{"formula": "AlSb", "sg": "Pmmn", "case": "(100) biaxial strain, ε = -0.8%", "xc": "r²SCAN", "remark": "without LO-TO splitting", "ω_max(Γ) [cm⁻¹]": 226, "measured": "unstrained AlSb (F-43m): highest zone-centre phonon = 319 cm⁻¹ (infrared reststrahlen reflectivity)"}
{"formula": "Ge2O8SiZr", "sg": "C2", "xc": "GGA-PBEsol", "volume [Å3/atom]": 16.9}
{"formula": "F4Pb", "sg": "I4/mmm", "xc": "PBE+D3(BJ)", "remark": "without LO-TO splitting", "ω_max(Γ) [cm⁻¹]": 572}
{"formula": "CsCl-type AlNi", "case": "uniaxial [001] strain of +3.6%", "xc": "GGA-PBE", "min. optical phonon freq. at Γ (imag. as negative) [cm⁻¹]": 284.1}